Computed values

- trigonal CuZnInO₃ (space group P3m1, No. 156): r2SCAN+D3(BJ) density 7.245 g/cm3, mean distance to the closest neighbouring atom 2.148 Å, lattice parameter a 3.191 Å, c-axis lattice parameter 7.582 Å, mean distance d_avg of the 6 nearest atoms from the In site 2.197 Å
- tetragonal Ni₄Ru₅Cu (space group P4/mmm, No. 123): DFT (r2SCAN) density 10.96 g/cm3, mean distance to the closest neighbouring atom 2.562 Å, lattice parameter a 2.576 Å, c-axis lattice parameter 18.36 Å, mean distance d_avg of the 12 nearest atoms from the Ru site 2.583 Å
- monoclinic RuO₂ (space group C2/m, No. 12), +0.5% (001) biaxial strain: PBEsol+DMFT highest long-lived on-site d-electron moment in the paramagnetic (PM) phase 0.723 Bohr magnetons, largest instantaneous d-shell moment m_inst 1.746 Bohr magnetons, ratio of the quasiparticle effective mass to the band mass 1.670
- tetragonal Na₃GaI₄ (space group I4/mmm, No. 139), uniaxially strained by -1.5% along [110]: DFT-PBEsol elastic strain energy 0.486 meV atom⁻¹, applied uniaxial stress (σ > 0 for tension) -0.285 GPa
- tetragonal ZrPd₂Co (space group P4/mmm, No. 123): DFT-PBEsol C12 151.9 GPa, C13 141.7 GPa, C33 310.3 GPa, C44 112.7 GPa, maximum local spin moment 0.821 Bohr magnetons, magnetocrystalline anisotropy energy (positive for an easy axis) -0.027 meV atom⁻¹
- ZrCoNiZn (space group F222), +3% biaxial strain in the (110) plane: PET-OMat-S (machine-learned potential) (remark: doubtful: it relaxed to a cell whose proportions differ from the given one's by over 8%) elastic strain energy 8.503 meV atom⁻¹, average in-plane stress (tensile positive) 3.724 GPa
- tetragonal UAsTe (space group I4/mmm, No. 139): DFT (LDA) magnetic moment per atom 0.59 μB/atom; vs experiment: saturation moment per atom 0.43 μB (magnetization)
- rock-salt CoO (space group Fm3̄m, No. 225), +1.6% (110) biaxial strain: DFT (LDA) (remark: not the ground state) magnetic moment per atom 1.25 μB/atom